Computed values

monoclinic GeO6Se2 (No. 14) (+1% (100) biaxial strain, out-of-plane dimension fixed) was studied in r2SCAN meta-GGA, where its energy relative to the unstrained cell equals 0.810 meV/atom and its mean in-plane stress, positive in tension equals 0.914 GPa.
Within r2SCAN meta-GGA, tetragonal CaPd2Zr2 (No. 139) is found to have a formation energy of -0.43 eV/atom.
orthorhombic AlNi5 (No. 65) (-4.5% strain along [001], no Poisson relaxation) was studied in DFT-LDA, where its density of states within about 0.2 eV of the Fermi level equals 1.169 states/eV per atom, its spin polarisation near the Fermi level equals -35.60 % and its largest spin moment on one atom equals 0.230 μB.
cubic O7Si2Y2 (No. 227) was studied in r²SCAN0+SOC, where its volume equals 9.9 Å³/atom. When O7Si2Y2 (C2/m) is measured, the volume is 12.91 Å³/atom (100 K, diffraction).
Within DFT (PBEsol), tetragonal MgSc2Zr (No. 123) is found to have an elastic constant C13 of 46.76 GPa, an elastic constant C33 of 77.67 GPa, an elastic constant C44 of 52.39 GPa, a Poisson's ratio (Hill average) of 0.274, a longitudinal speed of sound in a polycrystal of 5.198 km/s and a transverse speed of sound in a polycrystal of 2.902 km/s.
Within PET-OMat-S (machine-learned potential), triclinic Al2CaMg2Se6 (No. 1) is found to have an elastic Debye temperature of 215.4 K.
Within DFT (PBEsol), NaLi3Cu4S4 (C2/m) is found to have a hole mass (harmonic mean over directions) of 0.275 m_e, a shear modulus (Hill average) of 18.85 GPa, a Young's modulus (Hill average) of 50.80 GPa, a highest zone-centre vibration of the computed cell of 358.7 cm⁻¹, an energy of mixing from NaCuS and LiCuS in the P63/mmc structure of 7.403 meV/atom and a Poisson's ratio (Hill average) of 0.347.
tetragonal Co2Y3Zn (No. 123) was studied in HISS (remark: without LO-TO splitting), where its highest zone-center phonon frequency equals 175 cm-1.
Ba2LaAsO6 (C2/m) was studied in HSE06 hybrid DFT, where its calculated band gap equals 5.65 eV.
trigonal Br6InMgRb (No. 149) was studied in HSE06 hybrid DFT (remark: doubtful), where its hole mass (harmonic mean over directions) equals 1.612 m_e.
orthorhombic MgNiO2 (No. 47) (-4.5% [001] uniaxial strain) was studied in AM05, where its volume equals 8.8 Å³/atom.
tetragonal Mo2Si (No. 139) was studied in r2SCAN meta-GGA, where its formation energy equals -0.16 eV/atom.
rhombohedral GaHf2Mn3 (No. 166) (+1% (0001) biaxial strain, out-of-plane dimension fixed) was studied in DFT (PBEsol), where its lowest optical phonon at the zone centre (negative if imaginary) equals 99.68 cm⁻¹.
In2Ga3AsBi4 (Imm2) was studied in DFT (PBEsol), where its volume equals 32.1 Å³/atom.
Within DFT (PBEsol), monoclinic GaInSSe2 (No. 9) ((010) biaxial strain, ε = -0.5%) is found to have an energy relative to the unstrained cell of 0.270 meV/atom and a mean in-plane stress, positive in tension of -0.343 GPa.
AgCuHgSnSe4 (I-4) was studied in DFT (PBEsol) (remark: doubtful), where its lattice thermal conductivity across the c axis at 300 K equals 1.318 W/(m K).